Experiment gives PtAl2 (Fm-3m) a formation enthalpy of -252 kJ/mol (quoted from the de Boer and Pretorius compilations). GGA-PBEsol gives CaF2-type platinum dialuminide an energy of formation of -0.88 eV/atom. PET-OMAD-S (machine-learned potential) predicts that chalcopyrite magnesium germanium diarsenide has a bulk modulus of 55 GPa. r²SCAN gives FeNiO₄Zn (space group #74) a density of states within about 0.4 eV of the Fermi level of 0.375 states/eV per atom, a spin polarisation near the Fermi level of -15.56 % and a largest spin moment on one atom of 2.625 μB. GGA-PBEsol predicts that Hf₄MoSi₆Ta₅ (space group #143) has a density of 11.87 g/cm³, a mean distance to the nearest neighbour of 2.623 Å, a lattice constant a of 7.617 Å, a lattice constant c of 5.246 Å and a mean distance from the Mo site to its 8 nearest neighbours of 2.646 Å. rev-vdW-DF2 gives BiSbS3 (space group P3m1) an energy of formation of -0.40 eV/atom. LDA predicts that As₂Ga₃P (space group #119) (on the lattice of Al3PAs2) has a calculated band gap of 0.76 eV. GGA-PBEsol gives Cu₃InO₂ (space group #51) a volume of 15.2 Å³/atom. PBEsol+D3 predicts that PbHgI4 (space group P3m1) has a hole mass (harmonic mean over directions) of 0.717 m_e. LAK predicts that Mo₄S₃Se₅ (space group #8) (-1% uniaxial strain along [010]) has a hole mass (harmonic mean over directions) of 0.867 m_e. optB88-vdW predicts that Au₃Ge₄PdSr₂ (space group #24) (remark: doubtful: it includes the strain energy of another functional's geometry) has an energy of formation of -0.53 eV/atom. Experimentally, unstrained GaNbO4 (C2) has a volume of 12.59 Å³/atom (diffraction). PET-OMat-S+D3(BJ) (machine-learned potential) gives gallium orthoniobate (space group #65) (+0.5% biaxial strain in the (001) plane) a volume of 11.3 Å³/atom. SCAN predicts that GaBNSb (space group Pmm2) (at 6 GPa) has a density of states within about 0.2 eV of the Fermi level of 0.236 states/eV per atom. GGA-PBEsol predicts that Cl₆K₃La (space group #225) has an energy of formation of -2.08 eV/atom. GGA-PBEsol gives Ni₂SnW (space group #225) (on the lattice of Ni2MnSn) a density of states within about 0.2 eV of the Fermi level of 1.056 states/eV per atom, a mean Fermi velocity of 2.871 10⁵ m/s and a largest spin moment on one atom of 0.000 μB. rev-vdW-DF2 predicts that AlBN₂ (space group #59) has a volume of 9.5 Å³/atom. GGA-PBEsol predicts that Sb₂Se₃V₃ (space group #189) (+2.4% uniaxial strain along [0001]) has a density of states within about 0.2 eV of the Fermi level of 0.789 states/eV per atom, a spin polarisation near the Fermi level of 56.15 %, a largest spin moment on one atom of 1.211 μB, an energy relative to the unstrained cell of 2.278 meV/atom and a uniaxial stress, positive in tension of 1.530 GPa. LDA predicts that δ1-molybdenum mononitride has a density of states within about 0.2 eV of the Fermi level of 0.517 states/eV per atom, a mean Fermi velocity of 6.524 10⁵ m/s and an energy relative to the P63/mmc structure of 93.49 meV/atom. GGA-PBEsol gives GeRu₄Si₃ (space group #146) (+1.5% uniaxial strain along [0001]) a volume of 13.3 Å³/atom. GGA-PBEsol predicts that a 2D sheet of GaInSe₂ (remark: doubtful) has an electron affinity of 4.20 eV. PET-OMat-S (machine-learned potential) gives CdMg₄O₅ (space group #119) (+1.6% biaxial strain in the (001) plane, other dimensions held) an energy relative to the unstrained cell of 4.664 meV/atom and a mean in-plane stress, positive in tension of 3.442 GPa. As measured, unstrained FeS2 (Pnnm) has a volume of 13.61 Å³/atom (diffraction). r²SCAN gives orthorhombic ferrous disulfide (+1.6% uniaxial strain along [001]) a volume of 13.6 Å³/atom. GGA-PBE predicts that OsP₄W (space group #8) has a mean distance from the Os site to its 7 nearest neighbours of 2.462 Å. PET-OMat-S (machine-learned potential) predicts that Ge₃N₈Si₃ (space group #5) has a lowest optical phonon at the zone centre (negative if imaginary) of 180.6 cm⁻¹. In experiments on unstrained AlLaO3 (perovskite, R-3c), the band gap is 5.6 eV. GW (G0W0 from PBE) gives cubic AlLaO₃ (space group #221) (+1% uniaxial strain along [110]) a calculated band gap of 4.62 eV. PET-OMAD-S (machine-learned potential) gives Al₂As₂InP (space group #156) a volume of 23.7 Å³/atom. GGA-PBE predicts that O₇ScSi₂Y (space group #5) has a volume of 12.5 Å³/atom. rVV10 predicts that Sr2SnGeF8 (space group P4mm) (on the lattice of Ba2SnGeF8) has a hole mass (harmonic mean over directions) of 3.880 m_e. Experimentally, unstrained ZrO2 (phase not stated) has a static permittivity of 25. GGA-PBEsol predicts that anatase-type zirconium(IV) oxide (-3% biaxial strain in the (110) plane) has a static permittivity of 15.7. GGA-PBE predicts that Si₄TaTiZr₂ (space group #25) (+2.4% uniaxial strain along [010], other dimensions held) has a mean distance to the nearest neighbour of 2.668 Å, a shortest distance from Si to its first shell of neighbours of 2.618 Å and a longest distance from Si to its first shell of neighbours of 3.122 Å. LDA predicts that epsilon-Ti2N (space group P42/mnm) (-2.4% biaxial strain in the (001) plane, other dimensions held) has a density of states within about 0.2 eV of the Fermi level of 0.469 states/eV per atom, an energy relative to the unstrained cell of 26.14 meV/atom and a mean in-plane stress, positive in tension of -15.29 GPa. GGA-PBEsol predicts that GeO₈Si₃ (space group #149) has a volume of 16.2 Å³/atom. PBE+U gives Cu₂F₈Mn (space group #14) a largest spin moment on one atom of 3.210 μB.